Simulation summary

Sn3GeSi2N8 [Pm] was studied in PBE0@PBE, where its computed energy gap equals 3.0 eV. Within DFT (PBEsol), AgLiS [Cmcm] (under biaxial strain of +2% in the (010) plane) is found to have a computed energy gap of 1.5 eV. Within HSE06@PBE, Cs2NaAuCl6 [I4/mmm] (under biaxial strain of +2.4% in the (110) plane, other dimensions fixed) is found to have a computed energy gap of 2.3 eV. Within DFT (PBEsol), AgLiTa2O6 [Cmmm] is found to have a computed energy gap of 1.6 eV. Within PBE0@PBE, a 2D slab of ordered Hf0.5Zr0.5S2 is found to have a computed energy gap of 2.9 eV. Within HSE06@PBE, NaBiZr2O6 [Pmm2] is found to have a computed energy gap of 4.6 eV. 3R-MoSe2 [R3m] was studied in rev-vdW-DF2, where its computed energy gap equals 0.9 eV. As measured, MoSe2 (3-layer polytype, R3m) has an optical gap of 1.51 eV (nanostructure, 2 layers, photoluminescence). Within PBE0@PBE, Na4SnO4 [P-1] is found to have a computed energy gap of 4.4 eV. Within r2SCAN+rVV10, ordered Sn0.5Si0.5O2 [I4_1md] is found to have a computed energy gap of 3.2 eV. rock-salt CsBr [Fm-3m] was studied in HSE06 hybrid DFT, where its computed energy gap equals 5.6 eV. As measured, CsBr (Pm-3m) has a band gap of 7.3 eV. RhCo4Ni [P3m1] was studied in BLYP, where its computed energy gap equals 0.0 eV. SrHfZn6Ge3 [P-6] (under biaxial strain of +0.8% in the (0001) plane) was studied in DFT (PBEsol), where its computed energy gap equals 0.0 eV. Mo2AlN3 [P-3m1] (P = 1.5 GPa) was studied in DFT (PBEsol), where its computed energy gap equals 0.0 eV. K2O6BrCl [R3m] (+3.6% uniaxial strain along [1-100]) was studied in HSEsol, where its computed energy gap equals 5.8 eV. ordered Ge0.5Si0.5O2 [Cmmm] (under biaxial strain of +1% in the (100) plane) was studied in HSE06@PBE, where its computed energy gap equals 4.3 eV. α-GeTe (under biaxial strain of +0.75% in the (0001) plane) was studied in HSE06@PBE, where its computed energy gap equals 0.9 eV. Experimentally, unstrained GeTe (R3m) has an optical gap of 0.5 eV.